At the optB86b-vdW level, the Mn-Pt-Ga compound MnPtGa in P6_3/mmc ((0001) biaxial strain, ε = -0.8%) shows a volume per atom of 14 Å^3/atom. When unstrained MnPtGa (P63/mmc) is measured, the volume is 15.08 Å³/atom (diffraction). At the PBEsol level, the zirconium titanium silicide ZrTi3Si4 in Pmm2 (remark: doubtful: it includes the strain energy of another functional's geometry) shows a heat of formation of -0.6 eV per atom.